Calculated properties

We ran DFT (r2SCAN) on the point defect Ga_{Hg} in tetragonal ordered Mg0.5Hg0.25Zn0.25Te (space group P-4m2, No. 115) (1 in every 4 substituted) and found that its lattice constant a is 4.556 Å, its unit-cell edge length c is 12.66 Å, its ⟨dNN⟩ (dopant site, 4-fold coordination) is 2.707 Å and its relative variation of the volume per atom is -0.223 %.
We ran DFT (PBEsol) on the point defect Co_{Ni} (next to 8 Ni and 4 Ti) in tetragonal Ge1 Ni6 Ti1 (space group P4/mmm, No. 123) (1 in every 24 substituted) and found that its lattice constant a is 3.542 Å, its unit-cell edge length c is 7.075 Å, its ⟨dNN⟩ (dopant site, 12-fold coordination) is 2.504 Å and its relative variation of the volume per atom is -0.080 %.
When monoclinic As2 Sb1 Se6 (space group C2/c, No. 15) is calculated with DFT (PBEsol), the lattice constant a is 13.76 Å, the lattice constant b is 10.39 Å and the unit-cell edge length c is 6.867 Å.
We ran DFT (r2SCAN) on Li2BaCd2Ge2 (space group R-3m) and found that its lattice constant a is 4.592 Å, its unit-cell edge length c is 26.26 Å, its density is 5.415 g/cm3, its mean NN distance is 2.822 Å and its minimum nearest-neighbour distance is 2.700 Å. When Li2BaCd2Ge2 (R-3m) is measured, a = 4.593, c = 26.119 Å (single crystal, 200 K, single-crystal X-ray diffraction).
When orthorhombic Al1 Co1 Ti1 (space group Cmcm, No. 63) is calculated with DFT (r2SCAN), the lattice constant a is 3.880 Å, the lattice constant b is 10.38 Å, the unit-cell edge length c is 4.010 Å, the density is 5.502 g/cm3, the mean NN distance is 2.455 Å and the minimum nearest-neighbour distance is 2.440 Å.
We ran DFT (r2SCAN) on the point defect Al_{Sn} (5-fold site) in triclinic Au8 Ba3 Sn3 (space group P-1, No. 2) (1 in every 6 substituted) and found that its lattice constant a is 4.675 Å, its lattice constant b is 9.115 Å, its unit-cell edge length c is 9.534 Å, its ⟨dNN⟩ (dopant site, 5-fold coordination) is 2.632 Å and its relative variation of the volume per atom is -1.003 %.
We ran DFT (r2SCAN) on the point defect Li_{Zn} (site 1 of 5) in monoclinic Mg1 S1 Se5 Zn5 (space group Cm, No. 8) (1 in every 15 substituted) and found that its lattice constant a is 17.48 Å, its lattice constant b is 3.985 Å, its unit-cell edge length c is 8.039 Å, its ⟨dNN⟩ (dopant site, 4-fold coordination) is 2.481 Å and its relative variation of the volume per atom is -0.085 %.
When TaW4Ir5 (space group P4/mmm) is calculated with DFT (r2SCAN), the lattice constant a is 2.776 Å and the unit-cell edge length c is 19.54 Å.